First-principles data

PBEsol+D3(BJ) gives CdO8S2Sr (space group Amm2) a theoretical Eg^dir of 3.412 eV. PBE gives Cu2Se4SnZn (space group I-42m) (biaxial ε∥ = +4.5%, (001) plane) a total energy per atom referenced to zero strain of 17.53 meV per atom. PW91 predicts that orthorhombic CrO4V (uniaxially strained by -0.5% along [001]) has a largest local spin magnetic moment μ_spin of 2.909 μB. As measured, unstrained CrO4V (Cmcm) has an ordered moment of 2.1 μB (for Cr, 4.2 K). PET-OMat-S+D3(BJ) (machine-learned potential) predicts that HfPtSe4 (space group P2/m) has a B0 of 37 GPa. PBE gives a sheet of GeSe (-0.8% biaxial strain in its plane) an ionisation energy of 4.34 eV. MACE-MPA-0 (machine-learned potential) gives B2 NiSi (space group Pm-3m) a Voigt–Reuss–Hill shear modulus of 16.25 GPa, a Hill-averaged Young's modulus of 47.23 GPa, an elastic stiffness coefficient c11 of 172.8 GPa, an elastic stiffness coefficient c12 of 166.1 GPa, an elastic stiffness coefficient c44 of 39.50 GPa and a Voigt-Reuss-Hill Poisson ratio ν_VRH of 0.453. Experimentally, NiSi (Pnma) has a Young's modulus of 132 GPa (average for polycrystalline thin film). r²SCAN+rVV10 predicts that SnTe4W (space group P3m1) has a ΔHf of 0.09 eV atom⁻¹. HSE06@PBE gives MgO3Si (space group Cm) (biaxial ε∥ = +1.5%, (100) plane) a theoretical band gap of 3.74 eV. In experiments on unstrained MgO3Si (enstatite, Pbca), the band gap is 8.8 eV (300 K, normal-incidence specular reflectance). PBEsol predicts that Ge2W (space group I4/mmm) (3 GPa) has a unit-cell parameter a of 3.289 Å, a c of 8.156 Å, a crystallographic density Dx of 12.38 g/cc and a mean nearest-neighbour distance of 2.668 Å. In experiments on Ge2W (I4/mmm) at ambient pressure, a = 3.32, c = 8.192 Å (powder, diffraction). In experiments on Ge2W (MoSi2 type, I4/mmm) at ambient pressure, the density is 12.1 g/cm³ (X-ray density, Ge-rich limit of homogeneity range, X-ray powder diffraction). PBE predicts that wurtzite GaSb (space group P63mc) has a lowest ω_opt(Γ) (< 0 if imaginary) of 37.71 cm⁻¹. LDA gives HSi3 (space group P-3m1) (biaxial ε∥ = -1%, (0001) plane) (remark: without LO-TO splitting) a top zone-centre optical mode of 2166 cm⁻¹. r²SCAN predicts that CN2Zr3 (space group Immm) has a DOS within ~0.2 eV of EF of 0.276 states/eV per atom. PBE+D3(BJ) gives AuBiH4 (space group Cmmm) (3 GPa) a mean atomic volume of 11.8 Å3/atom. rev-vdW-DF2 predicts that Cu2MgO3 (space group P4mm) (remark: doubtful) has a DOS within ~0.4 eV of EF of 0.310 states/eV per atom. HSE06@PBE predicts that ordered Mg0.5Zn0.5O (space group R3m) (biaxial ε∥ = +0.5%, (0001) plane) has a theoretical Eg^dir of 3.328 eV. In experiments on Mg0.5Zn0.5O (alloy, P63mc), the band gap is 4.5 eV (film). PBEsol gives Hf2TiNbN4 (space group Cmmm) (-0.5% biaxial strain in the (001) plane) a mean atomic volume of 10.6 Å3/atom. LDA gives S3Sb2 (space group R-3m) a mean atomic volume of 23.0 Å3/atom. Experimentally, S3Sb2 (Pnma) has a volume of 24.25 Å³/atom (173 K, diffraction). PET-MAD-S 1.6 (machine-learned potential) gives Ga2NP (space group P3m1) a ΔHf of -0.31 eV atom⁻¹. optB88-vdW gives BiCuOTe (space group P4/nmm) (biaxial ε∥ = +1%, (100) plane) (remark: doubtful) a DOS within ~0.2 eV of EF of 0.092 states/eV per atom. rev-vdW-DF2 gives ordered W0.5Mo0.5S0.5Te1.5 (space group P3m1) a unit-cell parameter a of 3.441 Å, a c of 13.62 Å, a crystallographic density Dx of 8.264 g/cc and a mean nearest-neighbour distance of 2.636 Å. PBE predicts that Sr2Pd5Cd5 (space group P-6m2) (-1.2% biaxial strain in the (0001) plane) has a theoretical band gap of 0.00 eV. r²SCANh gives N4Sn3 (space group Fd-3m) (20 GPa) a theoretical Eg^dir of 2.635 eV. When N4Sn3 (γ, spinel, Fd-3m) at ambient pressure is measured, the band gap is 1.6 eV (direct, approximate). r²SCAN predicts that HfPd2Si4Ta (space group Pm) has a unit-cell parameter a of 4.869 Å, a b of 3.602 Å, a c of 7.238 Å, a crystallographic density Dx of 8.957 g/cc, a mean nearest-neighbour distance of 2.514 Å and a conventional-cell β of 91.06 °. LDA gives cubic PSn a theoretical band gap of 0.00 eV.